First-principles data

According to HSE06 hybrid DFT, Rb2PdCr2Te4 (space group Fddd) has a calculated minimum direct band gap of 1.71 eV.

At the r2SCAN+U+rVV10 level, FePdSbO₅ (space group P1̄) shows a calculated minimum direct band gap of 0.51 eV.

At the r2SCAN+rVV10 level, ZnAl₂SnO₆ (space group R3) shows a calculated minimum direct band gap of 3.92 eV.

According to r2SCAN+rVV10, Cu₅InSe₄ (space group P1) has a calculated minimum direct band gap of 0.12 eV.

According to r2SCANh, LaMoN₃ (space group Pna2₁) has a calculated minimum direct band gap of 1.77 eV, a ρ_calc of 7.05 g/cm^3 and an E_compound − E_competing phases of 13 meV/atom.

At the r2SCAN+U level, MgMnV(PO₄)₂F₂ (space group P1̄) shows a calculated minimum direct band gap of 0.45 eV.

According to r2SCAN+U, Mn₄B₆O₁₂Te (space group I4̄3m) has a calculated minimum direct band gap of 4.37 eV and a calculated band-gap energy (incl. SOC) of 4.17 eV.

At the HSE06 hybrid DFT level, BaMn₂Te₂S (space group Pmmn) shows a calculated minimum direct band gap of 2.96 eV and a calculated band-gap energy (incl. SOC) of 2.85 eV.

At the r2SCAN+rVV10 level, ruthenium trioxide (RuO₃) (space group P1̄) shows a calculated minimum direct band gap of 0.22 eV.

At the HSE06 hybrid DFT level, Be₄As₂S (space group P4̄m2) shows a calculated minimum direct band gap of 1.27 eV.

According to r2SCAN meta-GGA, Au₂RuO₅ (space group P1) has a calculated minimum direct band gap of 0.83 eV.

At the HSE06 hybrid DFT level, Ga₅As₃P₂ (space group C2) shows a calculated minimum direct band gap of 1.84 eV, a ρ_calc of 4.82 g/cm^3 and an E_compound − E_competing phases of 5 meV/atom. As measured, GaAs0.6P0.4 (alloy, F-43m) has a band gap of 1.91 eV (300 K).

At the r2SCAN+rVV10 level, La₂PdSiO₆ (space group P2₁/c) shows a calculated minimum direct band gap of 2.34 eV.

According to HSE06 hybrid DFT, Mg₂MnWN₄ (space group P6₃/mmc) has a calculated minimum direct band gap of 0.88 eV and a ρ_calc of 7.68 g/cm^3.

According to r2SCAN+rVV10, Mg₃SnP₂Se₂ (space group Pmc2₁) has a calculated minimum direct band gap of 1.50 eV.

According to r2SCAN meta-GGA, CuPtSc₂O₆ (space group C2/m) has a calculated minimum direct band gap of 1.13 eV.

According to HSE06 hybrid DFT, ZnSeBr₄ (space group I4̄) has a calculated minimum direct band gap of 2.98 eV and a calculated band-gap energy (incl. SOC) of 2.89 eV.

At the HSE06+D3 level, AgSbTe₃ (space group C2) shows a calculated minimum direct band gap of 0.23 eV and a ρ_calc of 7.22 g/cm^3.

According to r2SCANh, NaCaAlIrO6 (space group P4/n) has a calculated minimum direct band gap of 1.24 eV, a ρ_calc of 6.00 g/cm^3 and an E_compound − E_competing phases of 34 meV/atom.

According to HSE06 hybrid DFT, LuSc₃Mo₂N₆ (space group C222) has a calculated minimum direct band gap of 1.59 eV.

At the HSE06+D3 level, ZnCrTiSe₃S (space group P4₁) shows a calculated minimum direct band gap of 1.34 eV and a ρ_calc of 5.18 g/cm^3.

At the HSE06 hybrid DFT level, YZr₄O₉ (space group P1) shows a calculated minimum direct band gap of 1.07 eV.

According to HSE06 hybrid DFT, tantalum oxynitride (TaON) (space group Pca2₁) has a calculated minimum direct band gap of 2.92 eV, a ρ_calc of 11.31 g/cm^3 and an E_compound − E_competing phases of 64 meV/atom. When TaON (C2/m) is measured, the smallest direct gap is 2.59 eV (powder, optical).

At the r2SCAN+rVV10 level, BaY2TiO6 (space group Pnma) shows a calculated minimum direct band gap of 4.06 eV.